## Li2Mo2O5(SeO3)2 in Pmn21
r2SCAN+D4 results
computed direct gap E_g^dir: 2.72 eV

## triclinic CuSO4·5H2O in No. 2
DFT (PBEsol) results
computed direct gap E_g^dir: 1.05 eV

## Cr2Ca3Si3O12 garnet
revPBE+D3 results
computed direct gap E_g^dir: 2.38 eV

## orthorhombic thallium titanyl phosphate in No. 33
PBE0 results
computed direct gap E_g^dir: 4.85 eV

## rhombohedral thallium arsenic selenide in No. 160, geometry optimized at the r²SCAN+rVV10 level
hybrid DFT (HSE06) results
computed direct gap E_g^dir: 1.02 eV
measured: band gap 1.3 eV

## rhombohedral boron carbide
r2SCAN+rVV10 results
computed direct gap E_g^dir: 1.82 eV
measured: band gap 2.09 eV (boron carbide, exact stoichiometry not stated; later revised value)

## PbO-type iron selenide
r2SCAN0 results
computed direct gap E_g^dir: 2.45 eV

## triclinic niobium pentabromide in No. 2, geometry optimized at the r²SCAN+rVV10 level
G0W0@PBE results
computed direct gap E_g^dir: 3.06 eV

## AgBiP2S6 in P-1
DFT (r2SCAN) results
remark: it relaxed far from the starting structure
computed direct gap E_g^dir: 1.62 eV
measured: band gap 1.7 eV (powder, 295 K, diffuse reflectance)

## BaGa2Ge2O8 in P21/c
r2SCAN0 results
computed direct gap E_g^dir: 6.57 eV

## monoclinic In2Na2GeS6 in No. 9, geometry optimized at the r²SCAN+rVV10 level
QSGW results
computed direct gap E_g^dir: 4.63 eV
measured: band gap 3.17 eV (powder, 298 K, UV-vis diffuse reflectance)

## hexagonal La2O3 in P-3m1
HSEsol results
computed direct gap E_g^dir: 5.29 eV
measured: La2O3 (C-form, Ia-3): optical gap 5.6 eV (film, onset of strong absorption, UV absorption edge)

## orthorhombic cesium chromate in No. 62
r2SCAN+rVV10 results
computed direct gap E_g^dir: 3.50 eV

## defect chalcopyrite zinc thiogallate, r2SCAN-optimized structure
r2SCAN0 results
computed direct gap E_g^dir: 4.54 eV

## half-Heusler BiPdLa
BEEF-vdW results
computed direct gap E_g^dir: 0.19 eV

## perovskite KCuF3 in I4/mcm
BLYP results
computed direct gap E_g^dir: 0.57 eV

## rock salt strontium oxide, r2SCAN-optimized structure
r2SCANh results
computed direct gap E_g^dir: 4.70 eV
measured: smallest direct gap 5.79 eV (NaCl type, single crystal, 2 K, direct gap at X point)

## Er3Al5O12 in Ia-3d
r2SCANh results
remark: 4f levels left out
computed direct gap E_g^dir: 6.22 eV

## triclinic CuCsS6 in No. 2, geometry optimized at the r²SCAN+rVV10 level
HSE06 with spin-orbit coupling results
computed direct gap E_g^dir: 2.03 eV
measured: band gap 2.2 eV

## sodium chloride
AM05 results
computed direct gap E_g^dir: 5.05 eV
measured: band gap 8.5 eV

## orthorhombic perovskite strontium zirconate in No. 62, r2SCAN-optimized structure
HSE06 with spin-orbit coupling results
computed direct gap E_g^dir: 5.34 eV

## corundum-type Ta2Mg4O9
hybrid DFT (HSE06) results
computed direct gap E_g^dir: 6.03 eV

## orthorhombic Sn3HgCs2S8 in No. 19
r2SCAN+D3 results
computed direct gap E_g^dir: 2.07 eV
measured: band gap 2.72 eV (orthorhombic)

## orthorhombic Lu7CsS11 in No. 64
HSEsol results
computed direct gap E_g^dir: 2.79 eV